DFT results

When HfTi2N3 (I4/mmm) is calculated with DFT (PBEsol), the DOS near E_F (about ±0.2 eV) is 0.352 states/eV per atom, the G_VRH is 183.1 GPa, the Young's modulus (Voigt–Reuss–Hill average) is 452.7 GPa, the second-order elastic constant C11 is 542.2 GPa, the second-order elastic constant C12 is 223.7 GPa and the second-order elastic constant C13 is 115.9 GPa. We ran DFT (PBEsol) on half-Heusler TiPdSn (remark: without LO-TO splitting) and found that its ω_max(Γ) is 221 cm-1. When TaBe2 (Fd-3m) is calculated with DFT (PBEsol), the DOS near E_F (about ±0.2 eV) is 0.645 states/eV per atom, the direction-averaged ω_p is 3.212 eV and the orientationally averaged ρλ figure of merit is 16.25 10⁻¹⁶ Ω m². We ran SevenNet-l3i5+D3(BJ) (machine-learned potential) on Sc2InN3 (I4/mmm) and found that its formation energy from the elements is -1.34 eV per atom. We ran DFT (PBEsol) on diamond cubic silicon and found that its incompressibility is 94 GPa. Experimentally, it has a bulk modulus of 98 GPa (cubic diamond, 298 K). We ran DFT (PBEsol) on GaAl2N3 (I4/mmm) (remark: doubtful) and found that its κ_L along the c axis at room temperature is 19.39 W m-1 K-1. We ran HSE06@PBE on rock-salt rubidium fluoride (at 2 GPa) and found that its calculated band gap E_g is 8.06 eV. Measurements on RbF (rocksalt, Fm-3m) at ambient pressure find a band gap of 10.5 eV (80 K, direct, Γ15(3/2)-Γ1 interband threshold, optical absorption). When α-Sn (Fd-3m) (+3% biaxial strain in the (001) plane) is calculated with MACE-MPA-0 (machine-learned potential), the lowest q = 0 optical phonon frequency ν_opt (minus sign if imaginary) is 148.3 cm-1. We ran MACE-MPA-0 (machine-learned potential) on LaSi2Ge2 (P-3m1) and found that its incompressibility is 63 GPa. We ran WC on TiTaC2 (P4/mmm) and found that its DOS near E_F (about ±0.2 eV) is 0.295 states/eV per atom and its average electron speed at the Fermi level is 6.974 10⁵ m/s. When D022 vanadium trialuminide (-2.4% uniaxial strain along [110], other dimensions held) is calculated with r2SCAN meta-GGA (remark: doubtful), the DOS near E_F (about ±0.2 eV) is 0.151 states/eV per atom. When TaGa2 (P6/mmm) is calculated with TPSS, the DOS near E_F (about ±0.2 eV) is 0.490 states/eV per atom and the average electron speed at the Fermi level is 4.578 10⁵ m/s. We ran PET-OMat-S (machine-learned potential) on HfPtSi (F-43m) and found that its longitudinal wave velocity of the polycrystalline aggregate is 4.847 km s⁻¹, its polycrystalline transverse sound velocity is 2.510 km s⁻¹ and its Debye temperature Θ_D from the average sound velocity is 314.4 K. When TaVWC2 (R3m) is calculated with DFT (PBE), the DOS near E_F (about ±0.2 eV) is 0.631 states/eV per atom. When Rb3VO8 (I-42m) is calculated with DFT (PBEsol), the polarization-averaged long-wavelength refractive index is 1.731. When AgAl3 (Cmmm) (on the lattice of CuAl3) is calculated with DFT (PBE) (remark: doubtful), the average electron speed at the Fermi level is 10.26 10⁵ m/s. When ordered Mg0.5Cd0.5S (P-4m2) (+2% biaxial strain in the (001) plane) is calculated with DFT (PBEsol), the energy relative to the unstrained structure is 2.524 meV/atom and the average of the two in-plane principal stresses (tension taken as positive) is 0.880 GPa. When Pt2Si3 (P-3m1) is calculated with DFT (PBE), the DOS near E_F (about ±0.2 eV) is 0.445 states/eV per atom. We ran DFT (PBEsol) on bcc barium (at 6 GPa) and found that its volume is 39.0 A^3/atom. Experimentally, Ba (Im-3m) at ambient pressure has a volume of 62.50 Å³/atom (5 K, diffraction). When zircon-type yttrium arsenate (I41/amd) is calculated with DFT (PBEsol), the formation energy from the elements is -2.48 eV per atom. We ran DFT (PBEsol) on FeAs2 (Pnnm) and found that its volume is 14.8 A^3/atom. Experimentally, FeAs2 (Pnnm) has a volume of 15.23 Å³/atom (diffraction). We ran r2SCAN meta-GGA on HfZr2C3 (I4/mmm) and found that its (ρλ)_c is 31.68 10⁻¹⁶ Ω m². When rock-salt tantalum carbide (at 5 GPa) is calculated with PET-OMAD-S (machine-learned potential), the volume is 10.8 A^3/atom. As measured, TaC (Fm-3m) at ambient pressure has a volume of 11.04 Å³/atom (diffraction). We ran DFT (PBEsol) on wurtzite zinc telluride (P63mc) (-2.4% biaxial strain in the (0001) plane) and found that its energy relative to the unstrained structure is 11.60 meV/atom and its average of the two in-plane principal stresses (tension taken as positive) is -2.767 GPa.